crystal, symmetry, system, method, remark, result, lab value
ZnGa4Al5, P2/m, "(110) surface, 6.1 Å film", DFT (r2SCAN), -, electron work function 4.44 eV, -
Sc4AuZnGa2, R-3m, "neutral Sc vacancy (next to 3 Au, 4 Ga and 1 Zn), 32-atom cell, from the pure elements", r²SCAN+D3(BJ)+SOC, -, defect formation energy 2.07 eV, -
Ba3Sr, P-6m2, -, OFR2, doubtful: it includes the strain energy of another functional's geometry, formation energy from the elements 0.03 eV atom⁻¹, -
BeCdSSe, #156, "V_Be[0], 36-atom cell, from the pure elements", MS-PBEl, doubtful: it includes the strain energy of another functional's geometry, defect formation energy 1.97 eV, -
YTaGe, #129, "(100)-oriented surface, 10.0 Å film", DFT (r2SCAN), -, D(E) averaged from about 0.2 eV below to about 0.2 eV above E_F 0.810 states/eV per atom, -
CaCu6As2, #123, -, r²SCAN+D4, -, D(E) averaged from about 0.4 eV below to about 0.4 eV above E_F 0.313 states/eV per atom, -
LaAuSn, #216, "(110)-oriented surface, 9.7 Å film", DFT-LDA, doubtful: it includes the strain energy of another functional's geometry, specific surface energy 1.24 J m-2, -
MgSbSe2Br, #12, -, DFT (PBEsol), -, conduction-band effective mass 0.29 mₑ, -
RuO2, #136, "(100)-oriented surface, 6.7 Å film", DFT-LDA, -, calculated E_g 0.00 eV, "bulk RuO2 (P42/mnm): band gap 0 eV (a metal, no gap)"
SrLaCoH6, #216, "V_Co[0], 36-atom cell", HSEsol, -, D(E) averaged from about 0.4 eV below to about 0.4 eV above E_F 0.078 states/eV per atom; spin polarisation in the vicinity of the Fermi level 99.97 %; highest spin moment of any atom 1.187 μB, -
Ga5Al2As3Sb4, #44, "Sn_Ga (next to 3 As and 1 Sb), 1 in 10", DFT (r2SCAN), -, cell parameter a 4.287 Å; length of lattice vector b 29.57 Å; unit-cell edge length c 5.954 Å; mean dopant–neighbour distance over the 4 closest atoms 2.729 Å; volumetric strain based on volume per atom 2.593 %, -
NbAu2Ag, #160, "(11-20)-oriented surface, 7.3 Å film", DFT (PBEsol), -, D(E) averaged from about 0.2 eV below to about 0.2 eV above E_F 0.527 states/eV per atom, -
TaTiNb4Ge4, #83, -, rVV10, doubtful: it includes the strain energy of another functional's geometry, excess enthalpy over a mechanical mixture of P4/mbm TiNb2Ge2 and P4/mbm TaNb2Ge2 -3.624 meV per atom, -
Li2PtO3, C2/m, "(010) surface, 9.0 Å film", r²SCAN+rVV10, -, calculated E_g 0.00 eV, bulk Li2PtO3 (C2/m): band gap 2.3 eV (UV-visible reflectance)
Pb8STe7, P-1, "Sb substituting for Pb (site 2 of 4), 1 in 16", BLYP, "doubtful: the cells may differ in a second way, such as a distortion that only some of them made, so their differences needn't come from the stated change", calculated largest energy gap near the Fermi level 0.703 eV; calculated E_LUMO − E_HOMO 0.000 eV, -
Zr5Ru, #123, "(110)-oriented surface, 4.6 Å film", EV93, -, calculated E_g 0.00 eV, -
WRh2Co, -, "(100) surface slab, about 8 Å thick ({0001} on the underlying hexagonal axes), with Mo for the outermost Co", DFT (r2SCAN), -, D(E) averaged from about 0.2 eV below to about 0.2 eV above E_F 0.822 states/eV per atom; spin polarisation in the vicinity of the Fermi level -3.90 %; highest spin moment of any atom 1.540 μB, -
SrSiS3, #221, -, DFT (PBEsol), -, cell volume per atom 19.7 Å^3/atom, -
Cu4ZnSn, #216, "Cd_Sn, 1 in 4", SevenNet-l3i5 (machine-learned potential), -, ΔE_sub -0.07 eV, -
CsScS2, #194, -, PET-OMAD-S (machine-learned potential), -, softest optical mode frequency at q = 0 (negative if unstable) 48.14 cm^-1, -
CrAl8, #139, -, PBEsol+DMFT, -, largest local d moment surviving at long times in the paramagnet 2.563 μB; max. instantaneous d moment 3.068 μB, -
In2Al3N5, C2, "(100) surface, 14.6 Å film", N12, -, E_vac − E_VBM 3.80 eV, -
LaLuSc2Se6, #156, "V_Sc[0] (site 2 of 2), 30-atom cell, from the pure elements", DFT (PBEsol), -, defect formation energy 5.78 eV, -
MgCd5HgTe7, #1, "As_Te (site 5 of 7), 1 in 14", r²SCAN+rVV10+SOC, doubtful: it includes the strain energy of another functional's geometry, ΔE_sub 1.42 eV, -
RuIr2Co2, -, "(0001) surface slab, about 10 Å thick (on the ordered crystal's own axes), with Rh for the outermost Ir", hybrid DFT (HSE06), doubtful, electron work function 5.15 eV, -
WMo3S4Te4, #187, "Bi_S (next to 3 Mo), 1 in 16", r²SCAN+rVV10, -, cell parameter a 3.352 Å; unit-cell edge length c 26.89 Å; mean dopant–neighbour distance over the 3 closest atoms 2.839 Å; volumetric strain based on volume per atom 1.378 %, -
CoPtNi2Al4, #99, "(110)-oriented surface, 10.2 Å film", DFT (PBEsol), -, D(E) averaged from about 0.2 eV below to about 0.2 eV above E_F 0.495 states/eV per atom; spin polarisation in the vicinity of the Fermi level -6.69 %; highest spin moment of any atom 0.454 μB, -
In2Te5(II), -, "two-dimensional crystal, 2 layers", vdW-DF-cx, -, calculated min. direct gap 1.044 eV, -
antiferrodistortive SrTiO3, -, "Ba_Ti, 1 in 8", rVV10, -, net spin magnetic moment per cell 1.996 μB; highest spin moment of any atom 0.245 μB, -
TaIrZn2, #216, "(110)-oriented surface, 6.5 Å film", r²SCAN+SOC, -, electron work function 4.61 eV, -
Pt5S4Se3Te3, #1, "V_Se[0] (site 1 of 3), 30-atom cell, from the pure elements", PET-MAD-S 1.6 (machine-learned potential), doubtful: it includes the strain energy of another functional's geometry, defect formation energy 1.62 eV, -
MoCoNiSi3, #6, -, WC, -, D(E) averaged from about 0.4 eV below to about 0.4 eV above E_F 0.512 states/eV per atom, -